Computed values

GGA-PBEsol gives tetragonal Li₄Mn₄PAs₃ (P4mm) a calculated band gap of 0.00 eV. PBE0 gives rhombohedral Sn₃GeTe₄ (R3m) (+2.4% biaxial strain in the (10-10) plane, other dimensions held) a calculated band gap of 1.01 eV. HSE06@PBE predicts that 4H-SiC (P63mc) has a calculated band gap of 3.17 eV. When it is measured, the band gap is 3.26 eV (4H, below 5 K). LAK predicts that cubic CsHgBr₃ (Pm-3m) has a calculated band gap of 0.00 eV. When CsHgBr3 (trigonal noncentrosymmetric, P32) is measured, the band gap is 3.0 eV (powder, UV-vis diffuse reflectance). AM05 gives trigonal InGaAlAs₃ (P3m1) (-1.5% biaxial strain in the (0001) plane) a calculated band gap of 0.00 eV. GGA-PBEsol gives cubic double perovskite Ba₂ZnWO₆ (-1.2% uniaxial strain along [110]) a calculated band gap of 2.87 eV. GGA-PBEsol predicts that ZrVSi2 (Pmn21) (+1.8% shear strain between [001] and [010]) has a calculated band gap of 0.00 eV. HSE03 predicts that an ultrathin sheet of Sb₂Te₃ (+3% biaxial strain in its plane) has a calculated band gap of 0.65 eV. HSE06@PBE predicts that InGa3Al2As6 (P3m1) (+0.5% biaxial strain in the (11-20) plane) has a calculated band gap of 0.97 eV. PBE0@PBE predicts that monoclinic In₂GaAlO₆ (Cm) has a calculated band gap of 3.70 eV. PBE0 predicts that α-GdB₃O₆ has a calculated band gap of 8.12 eV. GGA-PBE predicts that tetragonal Zn₄GeSi₃As₈ (P-4) has a calculated band gap of 0.55 eV. HSE06@PBE predicts that trigonal BaAlSiH (P3m1) (+3% biaxial strain in the (10-10) plane, other dimensions held) has a calculated band gap of 1.07 eV. HSE06@PBE gives coesite (SiO2) (C2/c) a calculated band gap of 7.70 eV. When SiO2 (amorphous, fused silica) is measured, the band gap is 9.0 eV (298 K). GGA-PBE gives trigonal Al₂InGaO₆ (P-3m1) (+1.6% biaxial strain in the (0001) plane, other dimensions held) a calculated band gap of 2.20 eV. GW (G0W0@PBE) gives orthorhombic SiGe (Pmma) (+1.8% shear strain between [010] and [100]) a calculated band gap of 0.74 eV. Experiment gives Si0.5Ge0.5 (alloy, amorphous) an optical gap of 1.45 eV (film, hydrogenated a-Si,Ge:H, about 50 at.% Ge, glow discharge, Tauc plot). HSE predicts that orthorhombic Ba₂TiPbO₆ (Amm2) has a calculated band gap of 1.65 eV. HSE predicts that beta-Ge₃N₄ (P6₃/m) (-1.2% biaxial strain in the (0001) plane) (remark: doubtful: the k-points may have missed a band edge, or a crossing of bands) has a calculated band gap of 3.75 eV. r²SCAN+rVV10 gives InGa4AlN6 (P3m1) a calculated band gap of 1.09 eV. PBE0@PBE gives trigonal Cd₃ZnTe₄ (P3m1) a calculated band gap of 2.24 eV. GGA-PBE predicts that hexagonal TaSnS₂Te₂ (P-6m2) has a calculated band gap of 0.00 eV. LAK predicts that rocksalt EuO has a calculated band gap of 0.00 eV. In experiments on EuO (Fm-3m), the band gap is 1.12 eV. r²SCAN gives trigonal TaVS₂Se₂ (P3m1) (at 1.5 GPa) a calculated band gap of 0.00 eV. DFT-LDA predicts that monoclinic AuCu₃Sn₄ (C2/m) (+3% shear strain between [010] and [100]) has a calculated band gap of 0.00 eV. revPBE predicts that InAl7N8 (P3m1) (+2% biaxial strain in the (10-10) plane, other dimensions held) has a calculated band gap of 1.44 eV. PBE0@PBE predicts that trigonal BaSb₂O₆ (P-31m) has a calculated band gap of 5.41 eV. GGA-PBE predicts that tetragonal PbZrO₃ (P4mm) has a calculated band gap of 2.19 eV. AM05 gives trigonal AgPd (P3m1) (+1.2% biaxial strain in the (11-20) plane) a calculated band gap of 0.00 eV. GGA-PBEsol predicts that cubic NaLiSiH₆ (F-43m) (+1% uniaxial strain along [111], other dimensions held) has a calculated band gap of 1.28 eV. HSE06@PBE gives monoclinic B₁₂GeC₂ (Cm) (+1.2% uniaxial strain along [001]) a calculated band gap of 3.11 eV. GGA-PBE predicts that rhombohedral Na₂TaNbO₆ (R3) (-1% biaxial strain in the (0001) plane) has a calculated band gap of 4.32 eV. PBE+D3(BJ) gives monoclinic Hf₄SSe₇ (Cm) (-2.4% biaxial strain in the (100) plane) a calculated band gap of 0.00 eV.